First-principles data

* AgCo<sub>2</sub>Ir (space group P4/mmm, no. 123): DFT-PBE (remark: without LO-TO splitting) highest Γ-point phonon frequency 228 cm^-1
* ordered Hf<sub>0.75</sub>Zr<sub>0.25</sub>O<sub>2</sub> (space group Pmm2, no. 25), +2.4% biaxial strain in the (100) plane: DFT-PBE (remark: doubtful) CBM effective mass 1.34 m_e
* InGaPSb (space group R3m), -2.4% uniaxial strain along [0001]: TPSS mean density of states in a window of roughly ±0.2 eV centred on E<sub>F</sub> 0.132 states/eV per atom
* Mo4S7Se (space group P3m1), -1.5% biaxial strain in the (0001) plane: GFN1-xTB (tight binding) (remark: doubtful: it relaxed to a cell whose proportions differ from the given one's by over 8%) CBM effective mass 0.85 m_e
* PbGeS<sub>2</sub> (space group Pmc2<sub>1</sub>, no. 26), -1.5% uniaxial strain along [100]: optB88-vdW average volume per atom 24.9 Å³ per atom
* Pt6GeSi2 (space group P-62m), +1% biaxial strain in the (0001) plane: DFT-PBE mean density of states in a window of roughly ±0.2 eV centred on E<sub>F</sub> 0.213 states/eV per atom, half-trace of the in-plane stress tensor (compression negative) 1.123 GPa
* cubic TiSrO<sub>3</sub> (space group Pm-3m, no. 221), +2.25% shear strain between [110] and [001]: PBEsol0 calculated band-gap energy 3.87 eV [lab value: unstrained TiSrO3 (Pm-3m): band gap = 3.2 eV (bulk)]
* TiO<sub>2</sub>-II (space group Pbcn, no. 60), -1% uniaxial strain along [010]: PET-MAD-S 1.6 (machine-learned potential) average volume per atom 10.2 Å³ per atom [lab value: unstrained TiO2 (P42/mnm): volume = 10.38 Å³/atom (diffraction)]
* VAsBr (space group P3m1), +2% uniaxial strain along [1-100]: PBE+D3(BJ) average volume per atom 19.6 Å³ per atom
* AgSbO2 (space group Pmc21): DFT-PBE harmonic average of the effective mass of holes over crystal directions 0.342 m_e
* Al<sub>2</sub>Ru (space group I4/mmm, no. 139), at 10 GPa: TPSS average volume per atom 13.1 Å³ per atom
* Au2PdIn (space group P4/mmm), -3% biaxial strain in the (001) plane: PET-MAD-S 1.6 (machine-learned potential) (remark: without LO-TO splitting) highest Γ-point phonon frequency 174 cm^-1